Simulation summary

Task: estimate the DFT (r2SCAN) result for orthorhombic InAg2BaGe (Imm2, #44).
Answer: average volume per atom 24.9 Å3/atom

Task: estimate the DFT (r2SCAN) result for orthorhombic Pd2LaSi (Cmcm, #63).
Answer: average volume per atom 20.0 Å3/atom

Q: What does DFT (r2SCAN) give for Hf6MnRh5 (Immm)?
A: The average volume per atom is 17.0 Å3/atom.

Q: What does r2SCAN+rVV10 give for monoclinic ZnNaSbS3 (P21/m, #11)?
A: The average volume per atom is 25.6 Å3/atom.

Q: What does DFT (r2SCAN) give for tetragonal Ru5TaSc2Si2 (P4/mbm, #127)?
A: The average volume per atom is 15.2 Å3/atom.

Q: What does DFT (r2SCAN) give for orthorhombic Hf3CSb (Cmcm, #63)?
A: The average volume per atom is 18.0 Å3/atom.

Task: estimate the DFT (r2SCAN) result for MgZnMo2N4 (P-3m1).
Answer: average volume per atom 9.8 Å3/atom

Task: estimate the r2SCAN+rVV10 result for monoclinic InSr5S6 (C2/m, #12).
Answer: average volume per atom 26.6 Å3/atom

Task: estimate the r2SCAN+rVV10 result for rhombohedral YLaTe2 (R-3m, #166).
Answer: average volume per atom 31.2 Å3/atom

Q: What does DFT (r2SCAN) give for tetragonal Cu12Pd3Rh (P4/mmm, #123)?
A: The average volume per atom is 12.3 Å3/atom.

Q: What does DFT (r2SCAN) give for tetragonal Rh3CrLa2As4 (P-4m2, #115)?
A: The average volume per atom is 18.9 Å3/atom.

Q: What does DFT (r2SCAN) give for Sr11Os4O24 (I41/a)?
A: The average volume per atom is 14.1 Å3/atom.
In experiments on Sr11Os4O24 (C2/c), the volume is 14.42 Å³/atom (diffraction).

Q: What does DFT (r2SCAN) give for Mg8Ag6Zn (R-3)?
A: The average volume per atom is 20.3 Å3/atom.

Q: What does r2SCAN+rVV10 give for Sb2Se (Cmm2)?
A: The average volume per atom is 28.2 Å3/atom.

Q: What does DFT (r2SCAN) give for Mg5Sn3 (Cmmm)?
A: The average volume per atom is 23.5 Å3/atom.

Q: What does DFT (r2SCAN) give for ZnPtO3 (R-3)?
A: The average volume per atom is 10.8 Å3/atom.

Task: estimate the DFT (r2SCAN) result for monoclinic La4CNF2 (P2/m, #10).
Answer: average volume per atom 18.9 Å3/atom

Task: estimate the DFT (r2SCAN) result for rhombohedral Rh4MgCu2S8 (R-3m, #166).
Answer: average volume per atom 16.5 Å3/atom

Task: estimate the r2SCAN+U result for Sr3LaCo2Ta2O12 (Pm).
Answer: average volume per atom 12.6 Å3/atom

Q: What does DFT (r2SCAN) give for TlAc3O6 (Cmc21)?
A: The average volume per atom is 18.4 Å3/atom.

Task: estimate the DFT (r2SCAN) result for orthorhombic CoZr6S2 (Pnnm, #58).
Answer: average volume per atom 19.0 Å3/atom

Task: estimate the r2SCAN+rVV10 result for triclinic C32H28N10O4S2 (P-1, #2).
Answer: average volume per atom 9.8 Å3/atom

Task: estimate the DFT (r2SCAN) result for monoclinic CrTaP4 (Cm, #8).
Answer: average volume per atom 14.7 Å3/atom

Q: What does DFT (r2SCAN) give for monoclinic AlIn2Sr2 (C2/m, #12)?
A: The average volume per atom is 30.9 Å3/atom.